First-principles data

[PBEsol] SrCaSiO4 (space group P21/m), Sb substituting for Si, 1 in 4: cell spin magnetic moment = 1 Bohr magnetons, maximum site-projected spin moment = 0.214 Bohr magnetons
[r2SCAN] TaMn4Ru intermetallic (space group #216): lattice constant a = 6.633 Å
[r2SCAN] Sc2Sb (scandium antimonide) (space group #129), (101)-oriented surface, 7.3 Å thick film: DOS near EF (about ±0.2 eV) = 0.945 states/eV per atom
[r2SCAN] BaMo6Te6 (barium molybdenum telluride) (space group #174), neutral molybdenum monovacancy (VMo) (site 1 of 2), relative to the pure elements, supercell of 26 atoms: defect formation energy = 2.4 eV
[LDA] PtAg2 intermetallic (space group #164), (10-11)-oriented surface, 4.6 Å thick film (remark: doubtful: it includes the strain energy of another functional's geometry): E_surf = 2.0 J/m²
[BEEF-vdW] Ti5WZn2 intermetallic (space group #139), (100)-oriented surface, 11.3 Å thick film: vacuum work function = 4.4 eV
[HSE06] Ti7Rh intermetallic (space group #71), (100)-oriented surface, 6.1 Å thick film: DOS near EF (about ±0.2 eV) = 0.889 states/eV per atom
[OFR2] RhPd3 intermetallic (space group #139): net magnetization = 0.4 Bohr magnetons per atom
[r2SCAN] Y2Pt8P (space group Cm), neutral Pt vacancy (site 2 of 5), 33-atom cell: DOS near EF (about ±0.4 eV) = 0.447 states/eV per atom
[HSE06] Ge2Si5C(010) surface (space group #8), 3.7 Å thick film (remark: doubtful: it includes the strain energy of another functional's geometry): E_surf = 1.0 J/m²
[Stillinger-Weber (force field)] wurtzite mercury selenide: Hill-averaged shear modulus GH = 18.83 GPa, Hill-averaged Young's modulus = 50.37 GPa, second-order elastic constant C11 = 78.13 GPa, second-order elastic constant C12 = 40.25 GPa, second-order elastic constant C13 = 36.43 GPa, second-order elastic constant C33 = 81.95 GPa [observed: HgSe (F-43m): shear modulus 14.8 GPa (isotropic average of measured elastic constants)]
[r2SCAN] MgMnGe (magnesium manganese germanide) (space group #129), (100)-oriented surface, 9.6 Å thick film (remark: doubtful: it includes the strain energy of another functional's geometry): E_surf = 1.2 J/m²
[r2SCAN] α-magnesium sesquicarbide: lattice constant a = 5.263 Å, b = 6.402 Å, length of lattice vector c = 3.717 Å [observed: a = 5.279 Å (powder X-ray diffraction, on the paper's own axes)]
[HISS] Ni6AuAg3In2 intermetallic (space group #156), neutral indium monovacancy (VIn) (13-fold site), 36-atom simulation cell: DOS near EF (about ±0.4 eV) = 0.397 states/eV per atom
[PBEsol] SrLa2Cu6 intermetallic (space group #191): ΔHf = -0.1 eV per atom
[HSE06] La3Y2Au3 intermetallic, (001)-oriented film, ca. 11 Å thick, in the ordered crystal's own setting, outermost Y sites occupied by Gd: net magnetization = 2.1 Bohr magnetons per atom